First-principles data

In experiments on Ga2Pt (Fm-3m), the resistivity is 19.05 μΩ cm (single crystal, 293 K, four-probe). With PBEsol, we obtain for fluorite-type Ga2Pt an electron-phonon resistivity at 300 K of 11.1 μΩ-cm. Calculations on CdMg2S3 [I-4m2] with PBEsol yield a calculated energy gap of 2.36 eV. In experiments on BP (F-43m), the shear modulus is 136 GPa, the Young's modulus is 324 GPa and the Poisson's ratio is 0.15 (polycrystal, derived from nanoindentation modulus and X-ray bulk modulus). Calculations on wurtzite BP with PET-OMAD-S (machine-learned potential) yield a polycrystalline shear modulus in the Voigt-Reuss-Hill approximation of 137.8 GPa, an E_VRH of 322.3 GPa, an ω_max(Γ) of the simulation cell of 789.5 cm^-1, a polycrystalline Poisson's ratio ν (Hill average) of 0.169, a vL (polycrystal) of 10.74 km s⁻¹ and an aggregate shear-wave velocity VS of 6.775 km s⁻¹. Experimentally, PdScSb (F-43m) at ambient pressure has a band gap of 0.23 eV. Calculations on half-Heusler PdScSb (pressure: 1.5 GPa) with optB88-vdW yield a calculated energy gap of 0.30 eV. With LDA, we obtain for fluorite CdF2 [Fm-3m] (+1.6% biaxial strain in the (001) plane) an E_strained − E_unstrained of 3.781 meV/atom and a mean in-plane normal stress in the tension-positive convention of 3.348 GPa. With PBEsol, we obtain for scandium indium nitride (ScInN2) [R-3m] a calculated energy gap of 1.83 eV. Calculations on CdGeN2 [R-3m] with PBEsol (remark: doubtful) yield an ε∞ (isotropic average) of 10.47 and a long-wavelength refractive index n∞ averaged over polarisation directions of 3.236. Calculations on HfGeO4 [Cmmm] with PBEsol yield a lowest optical-branch frequency at the BZ center (negative for an imaginary mode) of 132.1 cm^-1, an ε∞ (isotropic average) of 4.686 and a long-wavelength refractive index n∞ averaged over polarisation directions of 2.165. Measurements on TiH2 (face-centred tetragonal, I4/mmm) at ambient pressure find a density of 3.91 g/cm³. Measurements on TiH2 (ε, face-centred tetragonal, I4/mmm) at ambient pressure find a = 4.44 Å (face-centred tetragonal cell, cathodically formed hydride layer). Calculations on epsilon-TiH2 (pressure: 7.5 GPa) with PBEsol yield a lattice parameter along the a axis of 3.142 Å, a lattice constant c of 4.039 Å, a volumetric mass density of 4.154 g cm⁻³, a mean nearest-neighbour (NN) spacing of 1.868 Å, a shortest center-to-vertex distance in the H coordination polyhedron of 1.868 Å and a longest H–X distance (X = first-shell neighbor) of 2.222 Å. With PBEsol, we obtain for antifluorite Rb2Se [Fm-3m] (-2.25% biaxial strain in the (001) plane, other dimensions held) a calculated energy gap of 1.88 eV. Experiment gives unstrained ZnO (P63mc) a volume of 11.90 Å³/atom (298 K, diffraction). With LDA, we obtain for zinc oxide (ZnO) (ε_biax = -1.5% in the (0001) plane) a cell volume per atom of 11.1 Å3/atom. With PBEsol on HSE06 bands with spin–orbit coupling, we obtain for GeSiC2 [P-4m2] (ε_biax = +1% in the (100) plane) (remark: doubtful) a directionally averaged electron mobility at 300 K of 1219 cm²/Vs, an electron mobility at 300 K averaged over directions in the strained plane of 1362 cm²/Vs, an electron mobility μe normal to the strain plane at 300 K of 934.4 cm²/Vs, a direction-averaged hole drift mobility at 300 K of 493.7 cm²/Vs, a mean in-plane hole mobility at 300 K (plane of strain) of 233.6 cm²/Vs and a hole drift mobility perpendicular to the plane of strain (T = 300 K) of 1014 cm²/Vs.